{"compound": "perovskite MnVO3", "space_group": "Pnma, #62", "method": "r2SCAN", "density [g/cm³]": 4.72, "energy above competing phases [meV/atom]": 39, "cohesive energy [eV/atom]": 5.64}
{"compound": "KCuTe", "space_group": "I4/mmm", "method": "PBE", "volume [Å³ per atom]": 42, "experiment": "KCuTe (P63/mmc): volume 28.57 Å³/atom (diffraction)"}
{"compound": "tetragonal inverse Heusler Mn2RhSn", "method": "r2SCAN", "volume [Å³ per atom]": 16}
{"compound": "Al3HTe4", "space_group": "C2", "system": "no spin", "method": "HSE06", "computed least direct gap [eV]": 1.63, "density [g/cm³]": 3.99}
{"compound": "Eu2Ga3Ge", "space_group": "P6/mmm", "method": "r2SCAN", "largest atomic moment [μB]": 6.84, "magnetisation [T]": 1.17, "size of the spin polarisation at Fermi level [%]": 54, "lead of parallel spins over the best other order [meV per magnetic atom]": 4}
{"compound": "orthorhombic SrBCCl", "space_group": "Cmce, #64", "method": "r2SCAN", "energy of formation [eV per atom]": -1.3}
{"compound": "hexagonal BaMn(CO3)F2", "space_group": "P63/m, #176", "method": "r2SCAN", "net moment [μB per atom]": 0.0}
{"compound": "rhombohedral GeSiH6", "space_group": "R3m, #160", "method": "r2SCAN+D4", "energy of formation [eV per atom]": 0.1}
{"compound": "cubic Y2PdPb", "space_group": "Fm-3m, #225", "method": "PBE", "computed band gap [eV]": 0.0}
{"compound": "rhombohedral Mn3P3N8", "space_group": "R-3m, #166", "method": "PBE", "net moment [μB per atom]": 0.4}
{"compound": "orthorhombic BaPt", "space_group": "Pnma, #62", "method": "r2SCAN", "density [g/cm³]": 9.35, "energy above competing phases [meV/atom]": 57, "cohesive energy [eV/atom]": 4.70, "states at Fermi level [per eV per atom]": 0.06}
{"compound": "triclinic NaLi3(SO4)2", "space_group": "P1, #1", "method": "HSE06", "energy of formation [eV per atom]": -1.9}
{"compound": "triclinic Be2AlVO6", "space_group": "P-1, #2", "method": "r2SCAN+U", "bulk modulus [GPa]": 190}
{"compound": "rhombohedral GdSc3(BO3)4", "space_group": "R32, #155", "method": "r2SCAN", "density [g/cm³]": 4.03, "energy above competing phases [meV/atom]": 8, "cohesive energy [eV/atom]": 7.02}
{"compound": "RbReCl4", "space_group": "Cmcm", "method": "r2SCAN+rVV10", "volume [Å³ per atom]": 26}
{"compound": "Ir2HfGe", "space_group": "P63/mmc", "method": "PBE", "net moment [μB per atom]": 0.0}
{"compound": "triclinic AuRuF6", "space_group": "P-1, #2", "method": "r2SCAN", "net moment [μB per atom]": 0.0}
{"compound": "Sr2Fe2O5", "space_group": "I-42m", "method": "r2SCAN+U", "largest atomic moment [μB]": 3.71, "magnetisation [T]": 0.00, "lead of parallel spins over the best other order [meV per magnetic atom]": -239, "experiment": "Sr2Fe2O5 (Pnma): ordered moment 4.5 μB (for Fe, 77 K)"}
{"compound": "rhombohedral TlCl", "space_group": "R3m, #160", "method": "HSE06+D3", "net moment [μB per atom]": 0.0}
{"compound": "RbLuTa2O7", "space_group": "R3", "method": "r2SCAN", "bulk modulus [GPa]": 19}
{"compound": "chalcopyrite CdSnP2", "space_group": "I-42d, #122", "method": "r2SCAN+rVV10", "volume [Å³ per atom]": 25}
{"compound": "monoclinic LiNiO2", "space_group": "P21/c, #14", "method": "r2SCAN", "computed band gap [eV]": 0.5, "experiment": "LiNiO2 (R-3m): band gap 0.4 eV (powder)"}
{"compound": "SbSI", "space_group": "Pmmn", "method": "r2SCAN+D4", "volume [Å³ per atom]": 34, "experiment": "SbSI (Pnma): volume 29.49 Å³/atom (diffraction)"}
{"compound": "tetragonal VReTcP", "space_group": "I-4, #82", "method": "r2SCAN", "shear modulus [GPa]": 109, "Young's modulus [GPa]": 291}